Calculations on AcZn₂VN₄ (No. 121) with SevenNet-0 (machine-learned potential) yield a min. optical phonon freq. at Γ (imag. as negative) of 103.1 cm⁻¹.
Calculations on a neutral Va_Sc center (site 1 of 2) in Sc₂SbTe (No. 160) (28-atom cell, μ_i = μ_i(pure element)) with PBEsol yield an E_f of 1.95 eV.
With r2SCAN+rVV10, we obtain for a Bi_Mo center in wolframite-type NiMoO₄ (substituted fraction x = 1/8) (remark: not the ground state) a M_tot per cell of 15 Bohr magnetons and a largest local magnetic moment (spin contribution) of 1.627 Bohr magnetons.
Calculations on HfTaSe (No. 129) with r2SCAN+D3(BJ) yield a lattice constant a of 3.479 Å and a unit cell dimension c of 9.782 Å.
With PBEsol, we obtain for the (100) surface of Nb4Pt (C2/m) (6.6 Å film) a WF of 3.63 eV.
With HSE06, we obtain for the (001) facet of B-Ta₂O₅ (film 10.7 angstroms in thickness) a computed energy gap of 4.00 eV. When bulk Ta2O5 (Amm2) is measured, the band gap is 4.0 eV (powder, diffuse reflectance).
Calculations on BaMnP₂Se₈ (No. 147) with HSE06 yield a largest local magnetic moment (spin contribution) of 3.807 Bohr magnetons.
Calculations on RhPdZnAl (No. 99) with PET-MAD-S 1.6 (machine-learned potential) yield an elastic constant C44 of 96.88 GPa, a ν_VRH of 0.298, a longitudinal wave velocity of the polycrystalline aggregate of 5.219 km s⁻¹, an aggregate shear-wave velocity V_S of 2.797 km s⁻¹ and a Debye temperature from elastic wave velocities of 389.0 K.